Pb₂TiSnO₆ (space group Fm-3m, no. 225)
functional: BLYP
volume: 13.8 Å³/atom

LuScAlN3 (space group I4mm)
functional: PET-OMat-S (machine-learned potential)
volume: 11.4 Å³/atom

Zr₃TiO₆Te₂ (space group Pm, no. 6), +0.8% isotropic strain within the (010) plane
functional: PET-OMat-S (machine-learned potential)
volume: 17.4 Å³/atom

NbV₃O₈ (space group P2/m, no. 10)
functional: MACE-MPA-0 (machine-learned potential)
volume: 11.0 Å³/atom

ordered Sn₀.₂₅Ge₀.₇₅Se (space group C2/m, no. 12)
functional: PBEsol
volume: 22.6 Å³/atom

Li₂AgP (space group P6₃/mmc, no. 194), under an applied pressure of 3 GPa
functional: r2SCAN
volume: 14.7 Å³/atom

K2CdH2Br2 (space group P4/mmm)
functional: PBE+D3(BJ)
volume: 24.7 Å³/atom

GdCuAl2 (space group R-3m)
functional: PBE+U
volume: 18.5 Å³/atom

Ba₂SrTi₃O₉ (space group Amm2, no. 38)
functional: rigid-ion Morse (force field)
remark: doubtful
volume: 12.6 Å³/atom

InGaAsSb (space group P3m1, no. 156)
functional: PBE
volume: 29.8 Å³/atom

CaTiMn4Si4 (space group C2/m)
functional: PBEsol
volume: 14.2 Å³/atom

Ga₃AlN₃Sb (space group Pmm2, no. 25)
functional: PET-OMAD-S (machine-learned potential)
volume: 15.4 Å³/atom

In3Ga2P5 (space group I-4m2), -2.4% uniaxial strain along [100]
functional: PBE
volume: 23.8 Å³/atom

Sn5Ge3C2 (space group Cm)
functional: PBEsol
volume: 23.2 Å³/atom

rhombohedral barium metatitanate
functional: RPBE
volume: 14.0 Å³/atom
experimental value: volume 12.84 Å³/atom (diffraction)

Ti₂CO₂ (space group I-4m2, no. 119)
functional: r²SCAN+rVV10
volume: 12.4 Å³/atom

2H-WSe2 (space group P63/mmc), +3% biaxial strain in the (0001) plane
functional: GFN1-xTB (tight binding)
volume: 19.8 Å³/atom
experimental value: unstrained WSe2 (P63/mmc): volume 20.15 Å³/atom (diffraction)

ordered Cd₀.₃₇₅Zn₀.₆₂₅S (space group P3m1, no. 156), uniaxial strain ∥ [1-100]: +3%
functional: SevenNet-l3i5 (machine-learned potential)
volume: 22.6 Å³/atom

LaYO3 (space group P3m1)
functional: RPBE
volume: 15.7 Å³/atom

CdI2-type nickel(IV) oxide
functional: PBE+D3(BJ)
volume: 10.1 Å³/atom

Ge2InGaTe5 (space group P3m1), at 3 GPa
functional: rVV10
volume: 27.7 Å³/atom

Ti₅NbC₃N₃ (space group Cm, no. 8), uniaxial strain ∥ [100]: -1.6%
functional: r2SCAN
volume: 10.0 Å³/atom

MoNb5CN5 (space group P3m1), at 8 GPa
functional: PBEsol
volume: 10.3 Å³/atom

SnSi5Ge5C (space group Pm), +1% uniaxial strain along [100]
functional: r2SCAN
volume: 20.5 Å³/atom